DFT results

MACE-MPA-0 (machine-learned potential) gives RuCu intermetallic [R-3m, No. 166] a bulk modulus B of 212 GPa.
MACE-MPA-0 (machine-learned potential) gives half-Heusler LuPtBi a bulk modulus B of 105 GPa.
DFT-r2SCAN predicts that Hf3InN4 [Pm-3m] has a bulk modulus B of 242 GPa.
rSCAN predicts that B1 BaS has a bulk modulus B of 44 GPa. In experiments on it, the bulk modulus is 55.6 GPa.
PET-OMat-S (machine-learned potential) predicts that IrNi3Si4 [Pm] has a bulk modulus B of 176 GPa.
Stillinger-Weber (force field) predicts that ordered ZnS0.5Se0.5 [P-4m2, No. 115] has a bulk modulus B of 78 GPa.
PET-OMAD-S+D3(BJ) (machine-learned potential) gives AsPSe3 [C2/m, No. 12] a bulk modulus B of 49 GPa.
PET-MAD-S 1.6 (machine-learned potential) gives NbW4MoC6 (niobium tungsten molybdenum carbide) [P-6m2, No. 187] a bulk modulus B of 310 GPa.
PET-OMAD-S (machine-learned potential) predicts that ordered GeS0.2Te0.8 [I4/mmm, No. 139] has a bulk modulus B of 53 GPa.
SevenNet-0 (machine-learned potential) predicts that FeIrPtNi [P2/m] (remark: not the ground state) has a bulk modulus B of 252 GPa.
MACE-MPA-0+D3(BJ) (machine-learned potential) gives Mg2Cd2CaZnSe6 [Cm, No. 8] a bulk modulus B of 46 GPa.
CHGNet 0.3.0 (machine-learned potential) gives W [Im-3m] a bulk modulus B of 264 GPa. In the lab, W (Im-3m) shows a bulk modulus of 310 GPa (bcc).
DFT-PBEsol predicts that Sn3N4 (tin nitride) [I-43d, No. 220] has a bulk modulus B of 76 GPa. Measurements on Sn3N4 (Fd-3m) find a bulk modulus of 158 GPa (powder, high-pressure X-ray diffraction in argon).
DFT-PBEsol gives InSb (indium antimonide) a bulk modulus B of 43 GPa. Experiment gives it a bulk modulus of 47.4 GPa (zincblende).
DFT-r2SCAN gives ordered In0.5Al0.5Bi [Amm2, No. 38] a bulk modulus B of 41 GPa.
SevenNet-0 (machine-learned potential) gives BaSO4 [Cmcm, No. 63] a bulk modulus B of 43 GPa. Experimentally, BaSO4 (barite, Pnma) has a bulk modulus of 58.2 GPa (single crystal, 298 K, adiabatic).
SevenNet-0 (machine-learned potential) predicts that Ir3Co5 intermetallic [Fmm2, No. 42] has a bulk modulus B of 240 GPa.
PBE+D3 predicts that ZnGeN2 [R3m, No. 160] has a bulk modulus B of 146 GPa.
PET-OMat-S (machine-learned potential) predicts that SnPdTe2S2 [P2/m] has a bulk modulus B of 30 GPa.
MACE-MPA-0 (machine-learned potential) predicts that Cd2Hg2S3Se [R3m] has a bulk modulus B of 46 GPa.
SevenNet-l3i5 (machine-learned potential) gives hexagonal InGaO3 [P6_3/mmc, No. 194] a bulk modulus B of 166 GPa.
PET-OMat-S (machine-learned potential) predicts that In2GaSb3 (indium gallium antimonide) [P3m1, No. 156] has a bulk modulus B of 38 GPa.
PET-OMat-S (machine-learned potential) gives Ti3Nb2WN6 (titanium niobium tungsten nitride) [Cmmm, No. 65] a bulk modulus B of 275 GPa.
optB88-vdW predicts that HgZn3S3Se [P3m1, No. 156] has a bulk modulus B of 61 GPa.
DFT-PBEsol predicts that InGa2AlSb4 (indium gallium aluminum antimonide) [R3m, No. 160] has a bulk modulus B of 49 GPa.
PBE+D3 predicts that InGaSe2 [R3m] has a bulk modulus B of 30 GPa.
PET-MAD-S 1.6+D3(BJ) (machine-learned potential) predicts that half-Heusler HfPtGe has a bulk modulus B of 163 GPa.
MACE-MPA-0+D3(BJ) (machine-learned potential) predicts that CdZn2Ga2O6 (cadmium zinc gallium oxide) [R3m, No. 160] has a bulk modulus B of 146 GPa.
PET-OMat-S (machine-learned potential) gives CoCu2Al intermetallic [P4mm, No. 99] a bulk modulus B of 151 GPa.
DFT-r2SCAN predicts that ordered Sn0.125Si0.875 [P-43m, No. 215] has a bulk modulus B of 87 GPa.
PET-OMat-S (machine-learned potential) gives KEuPd5Ag5 intermetallic [Cmm2, No. 35] a bulk modulus B of 73 GPa.
PET-MAD-S 1.6 (machine-learned potential) gives Mg2Cd4BeSe7 (magnesium cadmium beryllium selenide) [R3m, No. 160] a bulk modulus B of 50 GPa.